ordered Mg0.5Cd0.5O in R3m, at 4 GPa
functional: PBEsol
remark: doubtful
total (electronic + ionic) dielectric constant: 8.3

Sn4P5N3 in R3
functional: optB88-vdW
remark: doubtful: it includes the strain energy of another functional's geometry
formation enthalpy: 0.12 eV atom⁻¹

Ag3 Ni2 Rh1 in P4/mmm
functional: PBEsol+DMFT
highest long-lived on-site d-electron moment in the paramagnetic (PM) phase: 0.556 μ_B
largest instantaneous d-shell magnetic moment: 1.224 μ_B
m*/m_band: 2.191

SrGa2P2 in R-3m
functional: r2SCAN
V/N: 22.4 Å³/atom

Pd2 Sn1 Zr1 in P6_3/mmc
functional: PBEsol
frequency of the lowest Γ-point optical mode (negative values denote imaginary frequencies): 64.21 1/cm
300 K lattice-scattering resistivity in the basal plane: 31.61 μΩ-cm
c-axis resistivity due to electron-phonon scattering at 300 K: 98.23 μΩ-cm
electron-phonon coupling parameter: 0.554
electron MFP at 300 K: 4.948 nm
experiment: Pd2 Sn1 Zr1 (I4/mmm): electron–phonon coupling constant 0.49 (by McMillan's formula, inverted McMillan formula from Tc and the Debye temperature)

As1 B2 In1 Sb2 in P3m1
functional: BEEF-vdW
density of states N(E) averaged over approximately E_F ± 0.2 eV: 0.327 states/eV per atom
Voigt–Reuss–Hill shear modulus: 12.10 GPa
Hill-averaged Young's modulus: 32.73 GPa
single-crystal elastic constant C11: 122.3 GPa
single-crystal elastic constant C12: 30.24 GPa
single-crystal elastic constant C13: 20.32 GPa

Cd1 Hg1 Se8 Zn6 in P3m1
functional: PET-MAD-S 1.6 (machine-learned potential)
single-crystal elastic constant C44: 19.92 GPa
ν_VRH: 0.314
aggregate compressional wave velocity V_P: 3.927 km s⁻¹
polycrystalline shear wave velocity: 2.047 km s⁻¹
Debye temperature from elastic constants: 235.5 K

In2 Rh2 Sn1 in P-3m1
functional: HSEsol
V/N: 18.5 Å³/atom

Ta3 W2 Zr1 in P4/mmm, under uniaxial strain of +2% in the [001] direction
functional: r2SCAN
density of states N(E) averaged over approximately E_F ± 0.2 eV: 0.926 states/eV per atom
strain energy E_s: 4.190 meV atom⁻¹
uniaxial tensile stress (negative in compression): 3.790 GPa

Co1 Ru1 Sc1 Zr1 in P4mm, (100) biaxial strain, ε = +2.4%
functional: PET-OMat-S (machine-learned potential)
V/N: 17.0 Å³/atom

Sr6Bi3IBr2 in C2/m
functional: SevenNet-l3i5 (machine-learned potential)
V/N: 38.4 Å³/atom

GaN (gallium nitride) in P6_3/mmc
functional: r2SCAN
V/N: 9.6 Å³/atom
experiment: GaN (P63mc): volume 11.52 Å³/atom (diffraction)

Al7 As1 P2 Sb4 in R3m
functional: HSE06
calculated VBM–CBM gap: 1.05 eV

Cd1 F1 O2 Sb1 in P2_1/m, (100) biaxial strain, ε = +1%
functional: RS-DDH
calculated smallest direct gap: 3.943 eV

Be1 Sb2 Sn1 in I-42d
functional: HSEsol
calculated VBM–CBM gap: 0.50 eV

F3 N1 Sr3 in Pm-3m
functional: PBEsol
electron effective mass m*: 0.39 m0

C2 Si1 Ti1 in Pmn2_1
functional: PET-MAD-S 1.6 (machine-learned potential)
Voigt–Reuss–Hill shear modulus: 90.88 GPa
Hill-averaged Young's modulus: 232.9 GPa
ν_VRH: 0.281
aggregate compressional wave velocity V_P: 9.159 km s⁻¹
polycrystalline shear wave velocity: 5.053 km s⁻¹
Debye temperature from elastic constants: 739.3 K

corundum-type vanadium sesquioxide
functional: r2SCAN
magnetic moment per atom: 0.80 μB per atom

Al1 As1 Ga1 In1 Sb2 in Cc
functional: HSE06
formation enthalpy: -0.32 eV atom⁻¹

AlN in F-43m
functional: N12
V/N: 10.1 Å³/atom
experiment: AlN (P63mc): volume 10.43 Å³/atom (diffraction)

ordered RuAl0.75Ga0.25 in Im-3m
functional: PBEsol
density of states N(E) averaged over approximately E_F ± 0.4 eV: 0.777 states/eV per atom
Voigt–Reuss–Hill shear modulus: 112.8 GPa
Hill-averaged Young's modulus: 289.8 GPa
maximum zone-centre vibrational frequency of the computational cell: 357.7 1/cm
mixing energy relative to RuAl and RuGa in the Pm-3m structure: -4.862 meV atom⁻¹
ν_VRH: 0.284

V3 W5 in Im-3m
functional: PBEsol
ν_VRH: 0.329
aggregate compressional wave velocity V_P: 5.269 km s⁻¹
polycrystalline shear wave velocity: 2.661 km s⁻¹
Debye temperature from elastic constants: 363.5 K

Se1 Sn1 Te1 in P-3m1, +3% equibiaxial strain in (0001), other strain components zero
functional: rVV10
remark: doubtful
density of states N(E) averaged over approximately E_F ± 0.2 eV: 0.747 states/eV per atom

RhPdCuAl in F-43m, at 6 GPa
functional: PBEsol
V/N: 12.7 Å³/atom

Fe3 Pt1 in R-3m
functional: EAM (force field)
remark: without LO-TO splitting
ω_max(Γ): 261 1/cm

Zr2Ti2Pd3PtSi4 in Fmm2
functional: HSE06
average distance from Pd to its 8 nearest neighbors: 2.577 Å

Bi2 Cd1 Sn1 in I-42d
functional: r2SCAN
V/N: 38.2 Å³/atom

As1 Cd1 In1 Te1 in R3m
functional: r2SCAN
V/N: 31.7 Å³/atom

Cd3 S1 Te2 in P-3m1
functional: WC
density of states N(E) averaged over approximately E_F ± 0.2 eV: 0.352 states/eV per atom

Cl2 F2 La2 Se1 in R-3m, under uniaxial strain of +1.2% in the [1-100] direction
functional: HSE06+D3(BJ)
V/N: 21.8 Å³/atom

F6 In1 K1 Na1 Rb1 in F-43m
functional: r2SCAN
remark: doubtful: the cell and its end members may not have kept one structure
mixing energy relative to Rb2NaInF6 and K2NaInF6 in the Fm-3m structure: 0.980 meV atom⁻¹

Al2 Au1 Ni1 in P3m1
functional: PBEsol
density of states N(E) averaged over approximately E_F ± 0.2 eV: 0.427 states/eV per atom
Fermi velocity averaged over the Fermi surface: 5.950 10⁵ m/s
Voigt–Reuss–Hill shear modulus: 35.18 GPa
Hill-averaged Young's modulus: 96.67 GPa
single-crystal elastic constant C11: 158.9 GPa
single-crystal elastic constant C12: 105.6 GPa